Computed values

With LDA, we obtain for a substitutional tin impurity at the gallium site (SnGa) in AgGaP₂Se₆ (space group P3̄1c) (1 in 4) (remark: doubtful: it includes the strain energy of another functional's geometry) a ΔE_sub of 0.52 eV.

Calculations on the (111) surface of Rb2RuI6 (space group Fm-3m) (19.1 Å film) with WC yield a WF of 5.24 eV.

Calculations on MnPt₅Ni₆(010) surface (space group Cmmm) (16.8 Å film) with GAM yield a magnetic moment per atom of 0.83 μB/atom.

With WC, we obtain for the (101) surface of scheelite-type LuVO4 (space group I41/a) (13.5 Å film) an electron affinity χ of 3.05 eV.

With SOGGA, we obtain for Ag₅Cu(110) surface (space group P4/mmm) (8.1 Å film) (remark: doubtful) an electronic DOS in a window of about ±0.2 eV centered on the Fermi energy of 0.302 states/eV per atom.

With PET-OMat-S (machine-learned potential), we obtain for RhGa₄Al (space group I4/mcm) a formation energy per atom of -0.36 eV atom⁻¹.

Calculations on a substitutional vanadium impurity at the lead site in PbSe₂ (space group I4/mcm) (6.25% V) with LDA (remark: doubtful: the moment doesn't fit the electron count, so bands are partly filled on this k-mesh) yield a calculated gap between the highest occupied and lowest unoccupied levels of 0.000 eV.

Calculations on HfGeO₄ (space group P2₁/c) with r2SCAN+rVV10 (remark: doubtful: it includes the strain energy of another functional's geometry) yield a formation energy per atom of -2.87 eV atom⁻¹.

With r2SCAN+D4, we obtain for a neutral selenium vacancy (VSe) (site 7 of 7) in Ga₄Al₄TeSe₇ (space group P3m1) (48-atom cell, from the pure elements) an energy of formation of 3.42 eV.

With r2SCAN, we obtain for a substitutional tantalum impurity at the aluminum site (TaAl) (6-fold site) in Pt₂Al₃ (space group P3̄m1) (1 in 18) an electronic DOS in a window of about ±0.4 eV centered on the Fermi energy of 0.217 states/eV per atom.

With LDA, we obtain for GaBi₂(110) surface (space group I4/mmm) (13.2 Å film) (remark: doubtful: it includes the strain energy of another functional's geometry) a surface energy γ of 0.41 J m-2.

Calculations on a substitutional antimony impurity at the arsenic site (SbAs) (site 1 of 2) in Ga₃NPAs (space group P3m1) (1 in 8) with HSE06 yield a calculated gap between the highest occupied and lowest unoccupied levels of 0.000 eV.

Calculations on a neutral Sn-on-Hf antisite (site 1 of 4) in Hf4SnSe9Te (space group Cm) (30-atom cell, from the pure elements) with HSE06+D3(BJ) (remark: doubtful: it includes the strain energy of another functional's geometry) yield an energy of formation of 3.66 eV.

With HSE06, we obtain for a substitutional gallium impurity at the silicon site (GaSi) (6-fold site) in Hf₂Ni₁₂Si₇ (space group P3̄) (1 in 14) (remark: doubtful: it includes the strain energy of another functional's geometry) a ΔE_sub of 0.14 eV.

Calculations on BaCa₃Ru₄O₁₂ (space group Pm) with MS-PBEl yield an electronic DOS in a window of about ±0.4 eV centered on the Fermi energy of 0.339 states/eV per atom, a spin polarization ratio near the Fermi energy of -67.22 % and a largest on-site spin moment of 1.410 Bohr magnetons.

Calculations on HfZrCoSi₂(100) surface (space group I4̄m2) (7.6 Å film) with HSE06 yield a calculated bandgap energy of 0.00 eV.

In the lab, undoped Zn3V2O8 (Cmce) shows a band gap of 2.96 eV (powder, UV-vis absorption edge with integrating sphere). With r2SCAN+D3(BJ)-ATM, we obtain for a substitutional copper impurity at the zinc site (Cu_Zn) (site 1 of 2) in alpha-Zn₃V₂O₈ (1 in 6) a calculated max. energy gap near EF of 1.347 eV and a calculated gap between the highest occupied and lowest unoccupied levels of 1.347 eV.

With r2SCAN, we obtain for Ca₃IrSn₃ (space group C2/m) a volume per atom of 26.7 A^3/atom.

Calculations on La₃Rh₂In₃(010) surface (space group C2/m) (11.9 Å film) with r2SCAN yield an electronic DOS in a window of about ±0.2 eV centered on the Fermi energy of 0.690 states/eV per atom.

Calculations on a substitutional sulfur impurity at the arsenic site (SAs) (next to 4 In) in In₇GaP₄As₄ (space group Pmm2) (1 in 8) with r2SCAN yield an a of 8.432 angstrom, a b-axis lattice constant of 8.406 angstrom, a cell parameter along the c axis of 5.971 angstrom, a ⟨d⟩ from the doped site to its 4 NNs of 2.649 angstrom and a volume change per atom of 0.564 %.

With HSE06, we obtain for a slab model of the (010) surface of WIrRh (about 9 Å thick (on the ordered crystal's own axes)) an electronic DOS in a window of about ±0.2 eV centered on the Fermi energy of 0.682 states/eV per atom.

Calculations on SrMg₄ (space group I4/m) with r2SCAN yield an a of 7.226 angstrom, a cell parameter along the c axis of 5.377 angstrom, a calculated density of 2.186 g cm⁻³, a mean nearest-neighbour distance of 3.000 angstrom and a shortest interatomic distance of 2.882 angstrom.

With r2SCAN+D3(BJ), we obtain for Sn₃S₅Se (space group Cm) (remark: doubtful) a hole effective mass (harmonic mean over directions) of 0.626 m0.

Calculations on a (110) film of PdNi4 (about 9 Å thick ({100} on the underlying cubic axes), with Pt for the outermost Pd) with r2SCAN yield a magnetic moment per atom of 0.68 μB/atom.

With r2SCAN, we obtain for a neutral ruthenium vacancy (VRu) (next to 6 Ru and 8 Ti) in ScTi₂Ru₃ (space group P4/mmm) (54-atom cell) an electronic DOS in a window of about ±0.4 eV centered on the Fermi energy of 0.398 states/eV per atom.

With PBEsol, we obtain for MnFe₆Ge₆ (space group P6/mmm) (remark: without LO-TO splitting) a highest-frequency Γ mode without LO–TO splitting of 370 cm-1.

Calculations on Ti₄CuZn(110) surface (space group P4/mmm) (8.2 Å film) with HSE06 yield a WF of 4.32 eV.

With HSE06, we obtain for CrIr(100) surface (space group Pmma) (10.4 Å film) a WF of 4.84 eV.

Calculations on Ti₄Rh₂Pt₂CuAg₃Al₄ (space group I4̄2m) with r2SCAN+SOC yield a formation energy per atom of -0.60 eV atom⁻¹.

Calculations on O substituting for S in Cu2CdGeS2Te2 (space group Fmm2) (1 in 8) with LC-ωPBE+SOC yield a calculated max. energy gap near EF of 5.243 eV and a calculated gap between the highest occupied and lowest unoccupied levels of 5.243 eV.

With r2SCAN+SOC, we obtain for VAu₃ (space group P4/nmm) an electronic DOS in a window of about ±0.2 eV centered on the Fermi energy of 0.671 states/eV per atom.

Calculations on AgAuIn₂Te₈ (space group P1̄) with MACE-MPA-0 (machine-learned potential) yield an isotropic shear modulus μ (Hill approximation) of 11.04 GPa, a VRH Young's modulus of 29.23 GPa, a highest zone-center phonon frequency of the computed cell of 159.0 cm-1, a Poisson's ratio (Voigt–Reuss–Hill average) of 0.324, an isotropic aggregate VP of 2.464 km s⁻¹ and a polycrystalline shear wave velocity of 1.258 km s⁻¹.